DFT results

1. BaMnSb2 (I4/mmm), uniaxial strain ε = +1% along [110]: PBEsol average strain perpendicular to the loading direction -0.274 %
2. Ni2ZrTiO6 (R3): SevenNet-l3i5 (machine-learned potential) B0 163 GPa
3. HfVO4 (P-421m), collinear AFM, moments changing sign from one (100) plane to the next: PBEsol V/N 11.0 Å³/atom
4. Li2ScYS4 (C2/m): r2SCAN density 2.997 g/cm3, mean distance to the closest neighbouring atom 2.611 Å, unit-cell parameter a 12.40 Å, length of lattice vector b 3.796 Å, c-axis length 6.598 Å, lattice angle β of the conventional cell 99.99 degrees
5. Mg2Cd2SeTe3 (Fmm2), (001)-plane biaxial strain: +2.4%: PBEsol lowest q = 0 optical phonon frequency ν_opt (minus sign if imaginary) 44.51 1/cm
6. NbZrC2 (R-3m), on the lattice of HfZrC2: PBE mean distance to the closest neighbouring atom 2.321 Å, ⟨d⟩ from the Nb site to its 6 NNs 2.302 Å
7. Sc2InN3 (P4/mmm): PBEsol unit-cell parameter a 3.197 Å, c-axis length 13.68 Å, density 5.861 g/cm3, mean distance to the closest neighbouring atom 2.234 Å, shortest N–X distance (X in the first shell) 2.185 Å, first-shell N bond distance (max.) 2.339 Å
8. NaLaAg2Zn2 (Cm), uniaxial strain ε = -0.8% along [010]: PBEsol V/N 21.2 Å³/atom
9. CsLiCoF4 (P4/mmm), at 1.5 GPa: HSE03 highest spin moment of any atom 2.583 Bohr magnetons
10. TaSiC2 (P63mc): LDA unit-cell parameter a 3.180 Å, c-axis length 10.90 Å, density 8.104 g/cm3, mean distance to the closest neighbouring atom 1.943 Å
11. SnSiO4 (Fmmm), on the lattice of GeSiO4: r2SCAN mean distance to the closest neighbouring atom 1.645 Å, ⟨d⟩ from the Sn site to its 4 NNs 1.833 Å
12. fluorite-type PtGa2: PBE V/N 18.1 Å³/atom; vs experiment: volume = 17.21 Å³/atom (diffraction)
13. LaAg2 (Imma): r2SCAN density 8.064 g/cm3, mean distance to the closest neighbouring atom 2.948 Å, unit-cell parameter a 4.841 Å, length of lattice vector b 7.332 Å, c-axis length 8.229 Å, ⟨d⟩ from the Ag site to its 4 NNs 2.859 Å
14. MnP-type PdSi, (001)-plane biaxial strain: -0.75%: PET-OMat-S (machine-learned potential) total energy per atom referenced to zero strain 1.023 meV atom⁻¹, average in-plane stress (tensile positive) -1.335 GPa
15. ZrTa3Si4 (Pmm2), at 8 GPa: LDA DOS near EF (about ±0.2 eV) 0.419 states/eV per atom
16. BaSc2TiO6 (R32): PBE+U+D3(BJ)-ATM (remark: doubtful) harmonic average of the effective mass of holes over crystal directions 1.526 mₑ
17. Mn2FePtNi12 (Pmmm): MACE-MPA-0 (machine-learned potential) V/N 11.6 Å³/atom
18. In4GaPSb4 (Cm), +1% biaxial strain in the (010) plane: PBE V/N 33.3 Å³/atom
19. SnSi3C2Ge2 (Cm), +2% uniaxial strain along [100], other dimensions held: GFN1-xTB (tight binding) calculated band gap 0.00 eV
20. L11 PtCu: r2SCAN unit-cell parameter a 2.724 Å, c-axis length 12.75 Å, density 15.73 g/cm3, mean distance to the closest neighbouring atom 2.644 Å, shortest Cu–X distance (X in the first shell) 2.644 Å, first-shell Cu bond distance (max.) 2.724 Å; vs experiment: a = 2.7, c = 12.9 Å (L1_1 (rhombohedral, ordered)); PtCu (hongshiite, R-3m): density = 15.63 g/cm³
21. Pb2CuHgO4 (P4/mmm): MACE-MPA-0 (machine-learned potential) V/N 17.1 Å³/atom
22. InS, atomically thin sheet: PBE electron band mass 0.25 mₑ
23. SrSnHf2O6 (P4/mmm): PBE (remark: doubtful) harmonic average of the effective mass of holes over crystal directions 1.540 mₑ
24. HfO2 (Pbcn), at 6 GPa: PW91 calculated Eg (direct) 4.845 eV; vs experiment: HfO2 (phase not stated) at ambient pressure: smallest direct gap = 5.9 eV